Calculated properties

With DFT-PBEsol, we obtain for a TiCuAl3(11-20) slab (P3m1, trigonal) (8.3 Å film) a vacuum work function of 3.99 eV.
With DFT (r2SCAN), we obtain for a (001)-cut slab of silver (about 10 Å thick) a vacuum work function of 4.15 eV.
Calculations on a BaPb3(0001) slab (R-3m, rhombohedral) (22.9 Å film) with DFT-PBEsol yield a vacuum work function of 3.18 eV.
With RPBE, we obtain for a TiWCr2C2(110) slab (P4mm, tetragonal) (8.5 Å film) (remark: doubtful) a vacuum work function of 4.36 eV.
With r2SCAN+SOC, we obtain for a (11-20)-cut slab of HfZr (about 10 Å thick) a vacuum work function of 3.13 eV.
With rev-vdW-DF2, we obtain for the (0001) surface of 4H-Ge (P63/mmc) (20.0 Å film, hydrogen-capped) a vacuum work function of 4.43 eV.
Calculations on the (110) surface of CrSi2 (I4/mmm) (10.8 Å film) with DFT (r2SCAN) (remark: doubtful) yield a vacuum work function of 4.18 eV. Measurements on CrSi2 (P6222) find a work function of 3.7 eV.
Calculations on a beta-tungsten monoboride(001) slab (10.9 Å film) with DFT-PBE yield a vacuum work function of 4.53 eV.
With DFT-PBE, we obtain for a (11-20)-cut slab of HfAl (about 8 Å thick, with Mg for the outermost Al) a vacuum work function of 3.34 eV.
With DFT-PBEsol, we obtain for a Hf3CN2(10-10) slab (P-3m1, trigonal) (8.4 Å film) a vacuum work function of 4.13 eV.
With LDA+SOC, we obtain for a bcc indium(001) slab (11.2 Å film) a vacuum work function of 4.13 eV. As measured, In (tetragonal, In type, I4/mmm) has a work function of 4.08 eV.
With DFT (LDA), we obtain for a TiNiSi2(100) slab (Pmn21, orthorhombic) (9.5 Å film) a vacuum work function of 4.48 eV.
Calculations on a PtCu(11-20) slab (P-6m2, hexagonal) (8.2 Å film) with PW91 yield a vacuum work function of 4.73 eV.
Calculations on a NbGaC2(11-20) slab (P-3m1, trigonal) (5.3 Å film) with DFT-PBE yield a vacuum work function of 4.54 eV.
With PBEsol+D3(BJ), we obtain for a gold(111) slab (Fm-3m, cubic) (11.8 Å film) a vacuum work function of 5.30 eV. In experiments on it, the work function is 5.5 eV ((111) face, two-photon photoemission).
With DFT-PBEsol, we obtain for the (110) surface of MnFe2Co (P4mm) (5.9 Å film) a vacuum work function of 4.87 eV.
Calculations on a TaNbAsP(100) slab (Imm2, orthorhombic) (8.4 Å film) with DFT-PBE yield a vacuum work function of 4.81 eV.
With PBE+D3(BJ), we obtain for a CuIn2PS2(100) slab (I-4m2, tetragonal) (6.0 Å film) (remark: doubtful) a vacuum work function of 4.40 eV.
Calculations on an isolated sheet of MnSnH3 (Cmcm, orthorhombic) (1 layer) with DFT (LDA) yield a vacuum work function of 4.39 eV.
With r2SCAN+SOC, we obtain for a NaTh3(111) slab (Pm-3m, cubic) (8.6 Å film) a vacuum work function of 3.49 eV.
Calculations on a Pt3S2Se4(010) slab (C2/m, monoclinic) (16.7 Å film) with DFT-PBEsol yield a vacuum work function of 5.19 eV.
Calculations on a (100)-cut slab of PdSn (about 9 Å thick, with Ge for the outermost Sn) with PW91 yield a vacuum work function of 4.55 eV.
Calculations on P at the Te position (next to 1 Hf and 2 Pt) in a sheet of HfPtSe3Te (16.7% P) with DFT (r2SCAN) (remark: doubtful) yield a vacuum work function of 5.23 eV.
Calculations on a sheet of TiSSe (P63mc) (2 layers) with PBE+D3(BJ) (remark: doubtful) yield a vacuum work function of 5.38 eV.